Simulation summary

Formula & Symmetry & System & experiment & Method & Remark & Result \\
\hline
Sc2HfN & P63/mmc, #194 & - & - & phonons alone in r2SCAN, at 300 K & - & electron mean free path at 300 K 2.0 nm \\
LiW3Se9 & P1 & - & - & r2SCAN+rVV10 & - & mass density 6.91 g/cc; crystal binding energy relative to isolated atoms 4.43 eV atom⁻¹; density of states at the Fermi level 0.091 per eV per atom \\
Mg6Ni16P7 & Fm-3m, #225 & - & - & r2SCAN & - & mean atomic volume 11.7 A^3/atom \\
Na2S & P63mc, #186 & - & Na2S (Fm-3m): static permittivity = 5 & r2SCAN+rVV10 & - & ε_s 9.3 \\
SrHgSn2O6 & Pmn21, #31 & temperature: 300 & - & Boltzmann equation in PET-MAD, on a structure that the potential relaxed and DFT didn't & - & average lattice thermal conductivity at 300 K from the Boltzmann transport equation with a machine-learned potential 2.02 W/m·K; largest principal value of the lattice thermal conductivity tensor at 300 K (machine learning interatomic potential, phonon BTE) 2.20 W/m·K; lowest principal lattice thermal conductivity (LTC) at 300 K from a phonon BTE calculation with a machine learning potential (MLP) 1.87 W/m·K; κ_L,max/κ_L,min at 300 K (MLIP, BTE) 1.17; isotopically pure mean κ_L at 300 K (MLIP, BTE) 2.02 W/m·K; average phonon linewidth-to-frequency ratio at 300 K from the Boltzmann transport equation with a machine-learned interatomic potential 4.5 % \\
Li2Mg3Hg3 & P63/mcm, #193 & - & - & r2SCAN & - & plasma energy (minimum over polarisation directions) 5.05 eV; plasma frequency anisotropy ω_p,mid/ω_p,max along the principal axes 0.73 \\
Li2BeSiO4 & I-4, #82 & - & - & r2SCAN & - & ε_s 6.2 \\
LiCaN & P42/mmc, #131 & - & - & r2SCAN & - & mass density 2.21 g/cc; ΔE vs. competing phases 14 meV/atom; crystal binding energy relative to isolated atoms 3.58 eV atom⁻¹ \\
BaTeO3 & P21/m & - & highest zone-centre phonon = 750 cm⁻¹ (infrared absorption) & HSE06 & without LO-TO splitting & highest phonon wavenumber at q = 0 (without LO–TO splitting) 769 1/cm \\
LiLa2SbO6 & R-3, #148 & - & - & r2SCAN & - & total magnetic moment per atom 0.00 μB/atom \\
CaYTe2 & P4/mmm & - & - & r2SCAN & - & phonon-limited resistivity at 300 K along the most conductive direction (r2SCAN) 25.05 μΩ-cm; resistivity anisotropy ρ_max/ρ_min (r2SCAN) 1.55; r2SCAN electron-phonon resistivity at 77 K in the Ziman approximation 6.93 μΩ-cm; temperature coefficient of the phonon-limited resistivity at 300 K in r2SCAN 0.34 % per K; Drude relaxation time at 300 K 8.4 fs; r2SCAN plasma frequency 4.21 eV \\
Pd2NbIn & Fm-3m, #225 & - & - & r2SCAN & - & mass density 10.30 g/cc; crystal binding energy relative to isolated atoms 4.60 eV atom⁻¹; density of states at the Fermi level 0.52 per eV per atom \\
Pb2SeBr2 & P-3m1, #164 & - & - & HSE06 & - & calculated energy band gap 2.00 eV \\
SnClF & P4/nmm, #129 & - & - & r2SCAN+rVV10 with independent particles and HSE06's gap, where absorption reaches 1 per μm & by direct transitions alone, 1.00 eV above the indirect gap & optical absorption edge taken at α = 1 μm⁻¹ 4.25 eV \\
Ti4CNH2 & R-3m, #166 & - & - & r2SCAN & - & electron-phonon resistivity at 300 K 42.8 μΩ-cm \\
MgWB4 & P6/mmm, #191 & - & - & r2SCAN & - & mass density 7.70 g/cc; ΔE vs. competing phases 46 meV/atom; crystal binding energy relative to isolated atoms 6.00 eV atom⁻¹; density of states at the Fermi level 0.13 per eV per atom \\